Calculated properties

According to PET-OMat-S (machine-learned potential), β-cristobalite-type GeO2 in I-42d (biaxially strained by +2% in the (001) plane) has a V/N of 17.1 Å3/atom. Experiment gives unstrained GeO2 (P42/mnm) a volume of 9.26 Å³/atom (diffraction).